Simulation summary

EAM (force field) predicts that Co3Ag (P-6m2, #187) has a c44 of 47.75 GPa, a Poisson's ratio (Hill) of 0.350, a polycrystalline longitudinal sound velocity of 4.914 km/s, a transverse elastic wave velocity in the polycrystal of 2.358 km/s and an elastic Debye temperature θ_D of 337.5 K.

rSCAN predicts that CaZnSSe (P3m1, #156) has a V/N of 26.6 A^3/atom.

Experimentally, unstrained CuCl (F-43m) has a hole mass of 2 m_e (experimental value from a literature table). GFN1-xTB (tight binding) predicts that wurtzite CuCl (P63mc) (+1.6% uniaxial strain along [1-100]) has a hole conductivity effective mass (directional harmonic mean) of 2.695 m_0, a strain energy of 0.597 meV atom⁻¹ and a stress along the uniaxial loading direction (positive for tension) of 0.591 GPa.

DFT-PBEsol gives ZrHf3Si4 (Pm, #6) an average DOS within approximately ±0.2 eV of the Fermi level of 0.235 states/eV per atom.

MACE-MPA-0 (machine-learned potential) predicts that CsSnI2Br perovskite (P4/mmm, #123) has a Voigt–Reuss–Hill shear modulus of 8.26 GPa, a Hill-averaged Young's modulus of 21.52 GPa, a c11 of 37.75 GPa, a c12 of 5.93 GPa, a c13 of 8.27 GPa and a c33 of 43.28 GPa.

DFT-r2SCAN gives CuCo2Ni (P-6m2, #187) an average DOS within approximately ±0.2 eV of the Fermi level of 0.853 states/eV per atom, an avg. Fermi velocity v_F of 3.452 10⁵ m/s, a spin polarization near E_F of -68.62 % and a largest on-site spin moment of 1.872 Bohr magnetons.

rSCAN predicts that MgSn5O6 (P4mm) has a calculated lowest direct bandgap of 1.720 eV.

HSE06@PBE gives BeZnS2 (P3m1, #156) (biaxially strained by +1.5% in the (0001) plane) a calculated lowest direct bandgap of 4.263 eV.

CHGNet 0.3.0+D3(BJ) (machine-learned potential) gives Cd2Zn3S3Te2 (R3m, #160) (biaxially strained by -1% in the (11-20) plane) a V/N of 24.8 A^3/atom.

Measurements on SnSe (α, Pnma) find a shear modulus of 16 GPa, a Young's modulus of 39 GPa and a Poisson's ratio of 0.22. DFT-PBE gives NaCl-type tin(II) selenide a Voigt–Reuss–Hill shear modulus of 29.22 GPa, a Hill-averaged Young's modulus of 73.04 GPa, a c11 of 123.5 GPa, a c12 of 11.24 GPa, a c44 of 18.26 GPa and a Poisson's ratio (Hill) of 0.250.

DFT-r2SCAN gives 4H-germanium carbide (biaxially strained by -1% in the (0001) plane) a hole conductivity effective mass (directional harmonic mean) of 0.438 m_0, a strain energy of 3.987 meV atom⁻¹ and an avg. in-plane stress (+ = tension) of -5.295 GPa.

DFT-PBE gives scandium orthotantalate (ScTaO4) (P-4m2, #115) a hole conductivity effective mass (directional harmonic mean) of 1.264 m_0.

PET-OMat-S (machine-learned potential) predicts that IrNi2Cu2Al5 (Cm, #8) (remark: without LO-TO splitting) has a highest Γ-point phonon frequency of 382 1/cm.

PET-OMat-S (machine-learned potential) predicts that Fe2CoNi (P4/mmm, #123) (+0.5% [001] uniaxial strain) has a V/N of 11.5 A^3/atom.

DFT (LDA) predicts that Hg4Se3Te (Cm, #8) has a formation energy per atom of -0.16 eV atom⁻¹.

SevenNet-l3i5 (machine-learned potential) gives Zn2InAlO5 (P63/mmc, #194) a Voigt–Reuss–Hill shear modulus of 52.45 GPa, a Hill-averaged Young's modulus of 141.4 GPa, a c11 of 220.0 GPa, a c12 of 121.3 GPa, a c13 of 110.9 GPa and a c33 of 267.7 GPa.